First-principles data

Calculations on the (100) surface of In2Sn5 in Immm (6.7 Å film) with GAM yield an electron work function of 3.92 eV. With PBEsol, we obtain for a Bi dopant on a Sn site (Bi(Sn)) in Sn2Au in C2/c, monoclinic (1 in every 16 substituted) an electronic density of states near the Fermi level (within about 0.4 eV) of 0.431 states/eV per atom. Calculations on a Sn dopant on an Al site (Sn(Al)) in Al2GaP2Sb in I-4m2, tetragonal (1 in every 10 substituted) with rVV10 yield a calculated width of the largest electronic gap close to EF of 0.651 eV and a calculated gap between the highest occupied and lowest unoccupied levels of 0.000 eV. Calculations on Y4N2Br5Cl in Cm, monoclinic with TPSS (remark: doubtful: it includes the strain energy of another functional's geometry) yield an enthalpy of mixing ΔH_mix from the C2/m end members Y2NCl3 and Y2NBr3 of -0.218 meV per atom. With r²SCAN, we obtain for a Rb dopant on a Ba site (Rb(Ba)) in double perovskite MgBa2TeO6 (1 in every 8 substituted) a ΔE_sub of 5.15 eV. With PET-OMat-S (machine-learned potential), we obtain for TaMoFe4 in P-3m1 a lowest zone-centre optic mode frequency (negative when imaginary) of 82.77 cm-1. With HSE12, we obtain for a neutral O interstitial defect (O(i)) in Ga6N2PAs3 in P1, triclinic (24 atoms per supercell) an electronic density of states near the Fermi level (within about 0.4 eV) of 0.022 states/eV per atom. With r²SCAN, we obtain for a (100)-oriented surface of Ga2Nb2Hf in P4/mbm, tetragonal (17.5 Å slab) a calculated E_gap of 0.00 eV. Calculations on ZrBa2Li2S5 in C2/m, monoclinic with r²SCAN yield a me* of 0.58 mₑ. With HSE06, we obtain for a Ti dopant on an As site (Ti(As)) in enargite (Cu3AsS4) (1 in every 4 substituted) a calculated gap between the highest occupied and lowest unoccupied levels of 0.000 eV. Calculations on Mg3BN3 in P6_3/m, hexagonal with WC (remark: doubtful: it includes the strain energy of another functional's geometry) yield a formation energy of -0.95 eV atom⁻¹. Calculations on Zn8Au3AgTi4 in I4/mmm, tetragonal with r²SCAN yield an electronic density of states near the Fermi level (within about 0.4 eV) of 0.818 states/eV per atom. With vdW-DF-C09, we obtain for a (100)-oriented surface of SnAg2BaS2Se2 in C2, monoclinic (12.3 Å slab) an electron affinity of 4.15 eV. Calculations on Ni12Pt2Si7 in P-6, hexagonal with PBEsol+DMFT yield a highest long-lived on-site d-electron moment in the paramagnetic (PM) phase of 0.040 μ_B and a largest instantaneous d-electron local moment of 0.977 μ_B. With PBEsol, we obtain for olivine CoPO4 (remark: not the ground state; doubtful: the moment doesn't fit the electron count, so bands are partly filled on this k-mesh) a maximum site-projected spin moment of 2.862 μ_B. Measurements on CoPO4 (Pnma) find an ordered moment of 3.1 μB (for Co, neutron powder diffraction). With PET-MAD-S 1.6 (machine-learned potential), we obtain for the (010) surface of Sr3SiCl2 in Immm (13.2 Å film) a surface energy of 0.22 J m-2.